First-principles data

1. M'-YTaO4 (P2/c), ε_[010] = -2%, uniaxial: GGA-PBE unit-cell edge length a 5.171 Å, b-axis lattice constant 5.428 Å, c lattice constant 5.362 Å, theoretical density 7.419 g cm⁻³, mean nearest-neighbour distance 1.992 Å, smallest first-neighbour distance of oxygen 1.884 Å; vs experiment: YTaO4 (M' monoclinic, P2/c): density 7.55 g/cm³ (lightly doped phosphor); YTaO4 (P2/c): a = 5.11, c = 5.292 Å (XRD, on the paper's own axes)
2. Cd2SSe (R3m), biaxially strained by +0.5% in the (0001) plane: GGA-PBEsol out-of-plane strain normal to (0001) -0.449 %
3. YSc2InN4 (P4mm): GGA-PBE ΔH_f -1.26 eV atom⁻¹
4. YbSi (Cmcm), +1% biaxial strain in the (100) plane: GGA-PBEsol theoretical electronic band gap 0.00 eV
5. ZrTi3Si2Ge2 (Pmm2): WC mean atomic volume 16.0 Å³/atom
6. Li2N2S3O3 (C2), uniaxial ε_[100] = +2%, ε_⊥ = 0: DFT-LDA mean nearest-neighbour distance 1.529 Å, smallest first-neighbour distance of lithium 1.988 Å, maximum distance from Li to its first-shell neighbors 2.277 Å
7. Pb2ZrSnO6 (Pmm2): SevenNet-0 (machine-learned potential) (remark: without LO-TO splitting) highest-frequency Γ mode without LO–TO splitting 677 cm⁻¹
8. MnFePtNi9 (P4mm), -1.6% biaxial strain in the (110) plane: GGA-PBEsol electronic DOS in a window of about ±0.4 eV centered on the Fermi energy 1.100 states/eV per atom, spin polarisation near the Fermi level -35.60 %, max. atomic spin moment m_s 3.061 μ_B, strain energy E_s 8.507 meV atom⁻¹, direction-averaged in-plane stress σ_ip (positive for tension) -7.320 GPa
9. BeReN2 (P6_3/mmc): r2SCAN+rVV10 electronic DOS in a window of about ±0.2 eV centered on the Fermi energy 0.517 states/eV per atom
10. HfSiO4 (I41/amd), +2.4% uniaxial strain along [100]: PET-MAD-S 1.6 (machine-learned potential) lowest q = 0 optical phonon frequency ν_opt (minus sign if imaginary) 146.4 cm⁻¹
11. InGaPAs (R3m), biaxially strained by +0.75% in the (0001) plane: DFT-LDA out-of-plane strain normal to (0001) -0.405 %
12. SnGe2SiO8 (Pmmm): MACE-MPA-0 (machine-learned potential) mean atomic volume 10.0 Å³/atom
13. LaYO3 (P-3m1), biaxially strained by -1.5% in the (0001) plane: GGA-PBEsol (remark: doubtful) m_e* 1.07 m_e
14. beta-GaS (P6_3/mmc): vdW-DF-C09 theoretical electronic band gap 1.51 eV; vs experiment: band gap 2.53 eV (beta polytype, hexagonal, 300 K, photomodulated reflectance)
15. GaAlBi2 (P3m1), ε_[0001] = -2.4%, uniaxial: GGA-PBE (remark: without LO-TO splitting) highest-frequency Γ mode without LO–TO splitting 282 cm⁻¹
16. SrHfP2 (R-3m), pressurized to 1.5 GPa: GGA-PBEsol volumetric strain -1.723 %